Calculated properties

HSE06 gives ordered Ga$_{0.375}$Al$_{0.625}$P$_{0.875}$As$_{0.125}$ [#160] (-0.75% biaxial strain in the (0001) plane) a calculated minimum direct band gap of 2.801 eV, an elastic strain energy of 1.772 meV atom⁻¹ and a mean in-plane stress (negative in compression) of -1.532 GPa. HSE06 predicts that cobalt metaborate [#15] (spins parallel) has a maximum site-projected spin moment of 2.720 μB. PET-OMat-S (machine-learned potential) predicts that SnCd2STeSe [Cmcm] has a frequency of the lowest Γ-point optical mode (negative values denote imaginary frequencies) of -87.00 cm⁻¹. r2SCAN predicts that W [Im-3m] (-2.25% uniaxial strain along [111], other dimensions held) (remark: doubtful) has an elastic strain energy of 15.43 meV atom⁻¹. MS1 predicts that Zn$_3$STe$_2$ [#156] (remark: doubtful: it includes the strain energy of another functional's geometry) has an E$_f$ of -0.49 eV per atom. r2SCAN+D3(BJ) predicts that P$_2$Te$_3$ [#12] has an E$_f$ of 0.20 eV per atom. mBJ predicts that NaCaIrH$_6$ [#129] (+1.6% biaxial strain in the (001) plane) has an electron effective mass of 0.71 m₀. MACE-MPA-0 (machine-learned potential) predicts that Ta$_2$WMo$_6$ [#12] (-1% uniaxial strain along [001]) has a volume of 16.2 A^3/atom. PBEsol predicts that ordered Mg$_{0.25}$Zn$_{0.75}$Se$_{0.25}$Te$_{0.75}$ [#160] (remark: without LO-TO splitting) has a maximum zone-center phonon frequency (no LO-TO splitting) of 267 cm⁻¹. MVS predicts that tetragonal CaWMnP2 [I-4m2] (-2% [100] uniaxial strain) has a magnetization M of 0.62 μB/atom. N12 gives Ni$_2$MnGa [#139] (at 15 GPa) a DOS within ~0.2 eV of E$_F$ of 0.679 states/eV per atom, an average Fermi velocity of 2.920 10⁵ m/s, a spin polarization around the Fermi energy of -33.78 %, a maximum site-projected spin moment of 2.984 μB, an E$_{MCA}$ (positive: easy axis, negative: easy plane) of -0.163 meV atom⁻¹ and a magnetocrystalline anisotropy energy per unit volume (positive values favor an easy axis) of -2.417 MJ/m³. In the lab, Ni2MnGa (L2_1, Fm-3m) at ambient pressure shows an ordered moment of 2.74 μB (for Mn, extrapolated to 0 K, polarised neutron scattering). In the lab, Ni2MnGa (martensite) at ambient pressure shows a magnetic anisotropy constant of 0.117 MJ/m³ (single crystal, uniaxial constant Ku, martensite phase). LDA predicts that Mg$_2$AlBiO$_6$ [#146] has a calculated band-gap energy of 1.34 eV. r2SCAN predicts that Ti3MoAl2 [Cmmm] has a volume of 16.0 A^3/atom. r2SCAN gives Cs$_4$TlSb$_3$ [#25] a volume of 49.1 A^3/atom. MS0 gives ordered MgS$_{0.5}$Te$_{0.5}$ [#1] a volume of 27.8 A^3/atom. HSE06 predicts that L10 NiPt [P4/mmm] (-1.2% biaxial strain in the (100) plane) has a magnetization M of 0.73 μB/atom. Experimentally, unstrained Ni0.5Pt0.5 (alloy, Fm-3m) has a saturation moment per atom of 0.22 μB (average moment per atom).